Calculations on rhombohedral LiAsF6 (R-3, No. 148) with HSE06 hybrid DFT yield a theoretical bandgap of 8.41 eV. With G0W0 with spin-orbit coupling, we obtain for trigonal ordered Ga0.5Al0.5N (P3m1, No. 156) a theoretical bandgap of 4.74 eV. With HSE06 hybrid DFT, we obtain for monoclinic Rb3AlO3 (C2/m, No. 12) a theoretical bandgap of 4.29 eV. Experimentally, CdAs2 (I4122) has a band gap of 1.0 eV (approximate value, crystalline). Calculations on tetragonal CdAs2 (I4_122, No. 98) with HSE06 hybrid DFT yield a theoretical bandgap of 0.93 eV. With r2SCAN meta-GGA, we obtain for rhombohedral Mn2Co4GaGe (R-3m, No. 166) a theoretical bandgap of 0.00 eV. Experiment gives GeO2 (rutile, P42/mnm) a band gap of 4.68 eV (10 K, optical absorption). Calculations on orthorhombic GeO2 (Fdd2, No. 43) with HSE06 hybrid DFT yield a theoretical bandgap of 5.52 eV. Calculations on monoclinic BeHCl (C2/m, No. 12) with r2SCAN+rVV10 yield a theoretical bandgap of 5.32 eV. Measurements on BiTaO4 (phase not stated) find a band gap of 2.6 eV. With HSE06+D3, we obtain for α-BiTaO4 a theoretical bandgap of 4.54 eV. With HSE06 hybrid DFT, we obtain for orthorhombic Ag2GeTe2Se (Cmc2_1, No. 36) a theoretical bandgap of 0.56 eV. With DD-r2SCANH with spin-orbit coupling, we obtain for zircon-type YAsO4 a theoretical bandgap of 7.76 eV. With HSE06 hybrid DFT, we obtain for orthorhombic In2SiO5 (Pnnm, No. 58) a theoretical bandgap of 3.88 eV. With HSE06 hybrid DFT, we obtain for cubic Cd3BeSe4 (P-43m, No. 215) a theoretical bandgap of 2.07 eV.